Experimentally, ScPO4 (I41/amd) has a volume of 10.50 Å³/atom (diffraction). zircon-type ScPO4 [I41/amd] was studied in SevenNet-l3i5 (machine-learned potential), where its V/N equals 10.8 Å3/atom. Sn5Ge11 [P3m1] (pressure: 1 GPa) was studied in PET-MAD-S 1.6 (machine-learned potential), where its V/N equals 26.4 Å3/atom. rock-salt TiN [Fm-3m] was studied in PBE, where its density of states within about 0.2 eV of the Fermi energy equals 0.427 states/eV per atom and its average band velocity magnitude at EF equals 7.000 10⁵ m/s. Ga3InSb4 [Amm2] (pressure: 1 GPa) was studied in PBE, where its V/N equals 30.9 Å3/atom.